{"formula": "Al2 Ga3 In1 N6", "sg": "P2", "xc": "r2SCAN+D3(BJ)", "calculated widest gap near the Fermi level [eV]": 2.235, "calculated gap between filled and empty levels [eV]": 2.235}
{"formula": "ordered Ga0.5Al0.5Sb", "sg": "P-4m2", "xc": "HSE06", "calculated widest gap near the Fermi level [eV]": 1.292, "calculated gap between filled and empty levels [eV]": 1.292}
{"formula": "stannite Cu2HgGeS4", "sg": "I-42m", "case": "Pb substituting for Cu, 1 in 8", "xc": "HSE06", "calculated widest gap near the Fermi level [eV]": 0.783, "calculated gap between filled and empty levels [eV]": 0.000, "lab value": "undoped Cu2HgGeS4 (high-temperature orthorhombic, Pmn21): band gap = 1.6 eV"}
{"formula": "Rb1 S5 Tl1", "sg": "Cm", "case": "Cl on the S site (Cl_{S}) (site 3 of 3), 1 in 20", "xc": "HSE06", "calculated widest gap near the Fermi level [eV]": 1.187, "calculated gap between filled and empty levels [eV]": 1.187, "net spin moment of the cell [μB]": 1, "largest spin moment on one atom [μB]": 0.222}
{"formula": "As1 Mg2 P3 Si2", "sg": "C2", "xc": "HSE06", "calculated widest gap near the Fermi level [eV]": 1.964, "calculated gap between filled and empty levels [eV]": 1.964}
{"formula": "Bi1 Cs1 O2", "sg": "C2/c", "case": "Sb on the Bi site (Sb_{Bi}), 1 in 8", "xc": "GW (G₀W₀@r2SCAN)", "calculated widest gap near the Fermi level [eV]": 3.760, "calculated gap between filled and empty levels [eV]": 3.760}
{"formula": "Cd4Hg2SeTe5", "sg": "P3m1", "xc": "HSE06", "calculated widest gap near the Fermi level [eV]": 0.710, "calculated gap between filled and empty levels [eV]": 0.710}
{"formula": "AgHS", "sg": "Ama2", "case": "P substituting for S, 1 in 8", "xc": "HSE06", "calculated widest gap near the Fermi level [eV]": 1.443, "calculated gap between filled and empty levels [eV]": 0.000}
{"formula": "Br5 Cl1 Hf1 Rb2", "sg": "I4mm", "case": "Se on the Br site (Se_{Br}) (5-fold site), 1 in 20", "xc": "HSE06", "calculated widest gap near the Fermi level [eV]": 1.905, "calculated gap between filled and empty levels [eV]": 1.905, "net spin moment of the cell [μB]": 1, "largest spin moment on one atom [μB]": 0.597}
{"formula": "Al2 As4 B1 Ga1", "sg": "Pmm2", "case": "neutral B on the Ga site (B_{Ga}), 64-atom cell", "xc": "B3PW91", "calculated widest gap near the Fermi level [eV]": 1.817, "calculated gap between filled and empty levels [eV]": 1.817}
{"formula": "Ba1 I1 O6 Tl1", "sg": "P312", "case": "N on the O site (N_{O}), 1 in 18", "xc": "HSE06", "calculated widest gap near the Fermi level [eV]": 2.554, "calculated gap between filled and empty levels [eV]": 2.554, "net spin moment of the cell [μB]": 1, "largest spin moment on one atom [μB]": 0.776}
{"formula": "cadmium diarsenide", "sg": "I4122", "case": "Bi on the As site (Bi_{As}), 6.25% Bi", "xc": "HSE06", "calculated widest gap near the Fermi level [eV]": 0.809, "calculated gap between filled and empty levels [eV]": 0.809, "lab value": "undoped CdAs2 (I4122): band gap = 1.0 eV (approximate value, crystalline)"}
{"formula": "F16 Rb6 S2 Zr3", "sg": "P1", "case": "far pair", "xc": "HSE06", "calculated widest gap near the Fermi level [eV]": 3.533, "calculated gap between filled and empty levels [eV]": 3.533}
{"formula": "Ga2 S1 Se2", "sg": "Imm2", "xc": "HSE06", "calculated widest gap near the Fermi level [eV]": 2.461, "calculated gap between filled and empty levels [eV]": 2.461}
{"formula": "ordered CdS0.5Se0.5", "sg": "Pmm2", "case": "Te on the S site (Te_{S}) (site 2 of 2), 1 in 6", "xc": "HSE06", "calculated widest gap near the Fermi level [eV]": 1.633, "calculated gap between filled and empty levels [eV]": 1.633}
{"formula": "cesium sodium iron chloride", "sg": "I4/mmm", "xc": "DD-r2SCANH", "calculated widest gap near the Fermi level [eV]": 4.602, "calculated gap between filled and empty levels [eV]": 4.602, "largest spin moment on one atom [μB]": 4.288, "lab value": "Cs2NaFeCl6 (Fm-3m): ordered moment = 3.4 μB (for Fe, 1.5 K, neutron powder diffraction); Cs2NaFeCl6 (cubic ordered double perovskite, Fm-3m): band gap = 2.48 eV (single crystal, 90 K, optical absorption)"}